Simulation summary

1T-NbTe$_{2}$ [P$\bar{3}$m1, No. 164]
functional: PET-OMat-S (machine-learned potential)
remark: doubtful: it includes the strain energy of another functional's geometry
formation energy: -0.41 eV per atom

Mg5ZnS6 [Cmmm]
functional: r²SCAN
remark: doubtful: it includes the strain energy of another functional's geometry
formation energy: -1.51 eV per atom

Sr$_{2}$PbHfO$_{6}$ [Fm$\bar{3}$m, No. 225]
functional: LDA
formation energy: -2.89 eV per atom

FeCo2Si [Fm-3m]
functional: PET-OMat-S (machine-learned potential)
formation energy: -0.37 eV per atom
observed: formation enthalpy = -154 kJ/mol, or -0.398 eV/atom (powder, 298 K, high-temperature direct synthesis calorimetry)

W$_{2}$MoO$_{9}$ [P4/mmm, No. 123]
functional: LDA
remark: doubtful: it includes the strain energy of another functional's geometry
formation energy: -2.34 eV per atom

NbN [Fm-3m]
functional: LDA
remark: doubtful: it includes the strain energy of another functional's geometry
formation energy: -1.62 eV per atom
observed: NbN (phase not stated): formation enthalpy = -236.4 kJ/mol (298.15 K)

Ga$_{4}$N$_{3}$P [Imm2, No. 44]
functional: LDA
formation energy: -0.14 eV per atom

SrGdO$_{2}$Br [Cmcm, No. 63]
functional: PBE+U
formation energy: -3.22 eV per atom

ordered Si$_{0.5}$Ge$_{0.5}$ [Pm, No. 6]
functional: PET-OMat-S (machine-learned potential)
formation energy: 0.02 eV per atom

La$_{2}$NiSiTe$_{6}$ [P4/mmm, No. 123]
functional: WC
formation energy: -0.50 eV per atom

Mn2YO4 [I4_1/a, #88]
functional: r2SCAN+rVV10
remark: not the ground state; doubtful: it includes the strain energy of another functional's geometry
formation energy: -2.77 eV per atom

LiCdCoF$_{6}$ [P$\bar{3}$1c, No. 163], FM state
functional: GGA-PBE
formation energy: -2.22 eV per atom